Calculated properties

[DFT (r2SCAN)] TiCrIr6 in P4/mmm: lattice constant a = 5.413 Å, lattice constant c = 3.831 Å, density = 18.54 g/cm³, mean distance to the nearest neighbour = 2.682 Å, mean distance from Ir to its 12 nearest neighbours = 2.707 Å
[DFT (r2SCAN)] B19 TiPt in Pmma, uniaxial [001] strain of +3%: lattice constant a = 4.542 Å, lattice constant b = 2.755 Å, lattice constant c = 4.999 Å, density = 12.90 g/cm³, mean distance to the nearest neighbour = 2.718 Å, shortest distance from Ti to its first shell of neighbours = 2.718 Å [lab value: TiPt (Pmma): a = 4.592, b = 2.761, c = 4.838 Å (powder, on the paper's own axes)]